First-principles data

SbF$_{3}$ (space group R3m) was studied in r2SCAN+D4, where its mean atomic volume equals 16 Å^3/atom. Experiment gives SbF3 (Ama2) a volume of 16.76 Å³/atom (diffraction).
Within r2SCAN+rVV10, Tl$_{2}$PtI$_{4}$ (space group P2$_{1}$/c) is found to have a mean atomic volume of 35 Å^3/atom.
CuPt$_{3}$AuS$_{4}$ (space group P2$_{1}$) was studied in DFT (PBEsol), where its mean atomic volume equals 17 Å^3/atom.
Within r2SCAN meta-GGA, Th2RuSi3 (space group C2221) is found to have a mean atomic volume of 21 Å^3/atom.
Within r2SCAN meta-GGA, Ca3PtSi5 (space group P-62m) is found to have a mean atomic volume of 21 Å^3/atom.
LiVSiO$_{5}$ (space group C2) was studied in r2SCAN+U, where its mean atomic volume equals 12 Å^3/atom.
Within r2SCAN+rVV10, ThOSe (space group P4/nmm) is found to have a mean atomic volume of 19 Å^3/atom. Measurements on it find a volume of 18.88 Å³/atom (100 K, diffraction).
Within HSE06 hybrid DFT, KLi$_{2}$Bi (space group Pmmn) is found to have a mean atomic volume of 29 Å^3/atom.
Within DFT (PBE), Rb$_{2}$Li$_{4}$Ba$_{3}$H$_{11}$ (space group I4/mmm) is found to have a mean atomic volume of 17 Å^3/atom.
Ta2ZnB2 (space group I4/mmm, no. 139) (no spin) was studied in r2SCAN meta-GGA, where its mean atomic volume equals 13 Å^3/atom.
SnSi3S8 (space group P-4) was studied in r2SCAN+rVV10, where its mean atomic volume equals 23 Å^3/atom.
Co$_{5}$B$_{2}$P (space group I4/mcm) was studied in r2SCAN meta-GGA, where its mean atomic volume equals 9 Å^3/atom.
Within r2SCAN meta-GGA, LiCuTe (space group F$\bar{4}$3m) is found to have a mean atomic volume of 20 Å^3/atom.
AcRhTe (space group F-43m) was studied in r2SCAN meta-GGA, where its mean atomic volume equals 28 Å^3/atom.
Within r2SCAN+rVV10, ThCBr (space group P2$_{1}$/c) is found to have a mean atomic volume of 24 Å^3/atom.
Rb$_{2}$MnF$_{5}$ (space group Cmc2$_{1}$) was studied in r2SCAN+U, where its mean atomic volume equals 19 Å^3/atom.
Within r2SCAN meta-GGA, BaPdSn$_{3}$ (space group I4mm) is found to have a mean atomic volume of 27 Å^3/atom.
Within r2SCAN meta-GGA, Cu$_{2}$CrO$_{4}$ (space group I4$_{1}$/amd) is found to have a mean atomic volume of 11 Å^3/atom.
TmMg$_{3}$ (space group Pm$\bar{3}$m) was studied in DFT (PBE), where its mean atomic volume equals 25 Å^3/atom.
TaON (space group C2/m) was studied in r2SCAN meta-GGA, where its mean atomic volume equals 13 Å^3/atom. In the lab, it shows a volume of 13.51 Å³/atom (diffraction).
Fe$_{3}$RuSi$_{4}$ (space group Im$\bar{3}$m) was studied in r2SCAN meta-GGA, where its mean atomic volume equals 11 Å^3/atom.
LuBiO$_{2}$Cl$_{2}$ (space group R3m) was studied in r2SCAN+rVV10, where its mean atomic volume equals 20 Å^3/atom.
KInSn$_{2}$S$_{6}$ (space group Cmcm) was studied in r2SCAN+rVV10, where its mean atomic volume equals 28 Å^3/atom.
BaPbWO$_{5}$ (space group C2/m) was studied in r2SCAN meta-GGA, where its mean atomic volume equals 18 Å^3/atom.
CsHgBr$_{3}$ (space group Pm$\bar{3}$m) was studied in r2SCAN+rVV10, where its mean atomic volume equals 34 Å^3/atom. Experimentally, it has a volume of 38.42 Å³/atom (diffraction).
Within r2SCAN meta-GGA, Ti7Ru2B2 (space group Cmmm) is found to have a mean atomic volume of 14 Å^3/atom.
NaHF2 (space group R-3m) was studied in DFT (PBE), where its mean atomic volume equals 12 Å^3/atom. In experiments on NaHF2 (R-3m), the volume is 11.98 Å³/atom (diffraction).
Within r2SCAN meta-GGA, Ta5NbCN2 (space group Cm) is found to have a mean atomic volume of 13 Å^3/atom.
Within DFT (PBE), NaAuI4 (space group F222) is found to have a mean atomic volume of 101 Å^3/atom.
Y$_{2}$Co$_{7}$ (space group R$\bar{3}$m) was studied in DFT (PBE), where its mean atomic volume equals 14 Å^3/atom.
Within r2SCAN+rVV10, Rb$_{3}$Au$_{3}$P$_{2}$ (space group R$\bar{3}$m) is found to have a mean atomic volume of 28 Å^3/atom.
BeSiF$_{6}$ (space group R$\bar{3}$) was studied in r2SCAN meta-GGA, where its mean atomic volume equals 9 Å^3/atom.